| crystal | space group | theory | cell volume per atom [Å³ per atom] | expt. |
|---|---|---|---|---|
| KPbIF2 | Cmcm | DFT-r2SCAN | 24.9 | - |
| Cr<sub>2</sub>CaCs<sub>3</sub>Br<sub>9</sub> | P-3m1 | r2SCAN+U+rVV10 | 31.7 | - |
| Sc5Rh4Pd | P4/mmm | DFT-r2SCAN | 16.8 | - |
| ZnPd<sub>2</sub>Ca | R-3m | DFT-r2SCAN | 19.6 | - |
| AlCoZr<sub>4</sub> | I422 | DFT-r2SCAN | 19.7 | - |
| Zn<sub>3</sub>Ag<sub>2</sub>Y<sub>2</sub> | C2/m | DFT-r2SCAN | 19.8 | - |
| NpAcErO<sub>6</sub> | P-31c | DFT-r2SCAN | 16.4 | - |
| AlAu<sub>8</sub>Ag<sub>2</sub> | C2/m | DFT-r2SCAN | 17.2 | - |
| CuAgF<sub>3</sub> | P6<sub>3</sub>/mmc | DFT-r2SCAN | 13.9 | - |
| Y<sub>7</sub>C<sub>2</sub>Bi<sub>3</sub> | Cmmm | r2SCAN+rVV10 | 24.6 | - |
| Pd<sub>3</sub>CaSr<sub>2</sub>As<sub>4</sub> | P-4m2 | DFT-r2SCAN | 21.8 | - |
| BiLaOTe<sub>2</sub> | P4/nmm | r2SCAN+rVV10 | 29.0 | - |
| FeSi<sub>64</sub> | P-43m | DFT-r2SCAN | 19.9 | - |
| In<sub>2</sub>CeCs<sub>2</sub>As<sub>4</sub> | C2/m | r2SCAN+rVV10 | 31.8 | - |
| InTiHfC | P-3m1 | DFT-r2SCAN | 16.4 | - |
| C<sub>10</sub>H<sub>10</sub>F<sub>2</sub>N<sub>6</sub>O<sub>6</sub> | P2<sub>1</sub>/c | r2SCAN+rVV10 | 8.9 | volume = 9.26 Å³/atom (100 K, diffraction) |